Simulation summary

| Compound | Space group | experiment | Functional | Mean atomic volume [Å³ per atom] |
|---|---|---|---|---|
| Rb2WClI2Br3 | No. 42 | - | PET-MAD-S 1.6 (machine-learned potential) | 34.3 |
| Cd4Mg3ZnO8 | No. 1 | - | DFT (r2SCAN) | 13.9 |
| TbRh2Ge2 | No. 139 | volume = 17.43 Å³/atom (diffraction) | MACE-MPA-0 (machine-learned potential) | 17.8 |
| GaSnTe | No. 166 | - | DFT-LDA | 31.3 |
| Ta2Pt2AlIn | P-4m2 | - | r2SCAN+SOC | 19.1 |
| TiV3ZnAlC2 | Cm | - | MACE-MPA-0 (machine-learned potential) | 12.6 |
| InGa3Al2Te6 | No. 8 | - | r2SCAN+D3(BJ) | 31.7 |
| Cs2GeF2Br3Cl | Fmm2 | - | DFT (r2SCAN) | 31.5 |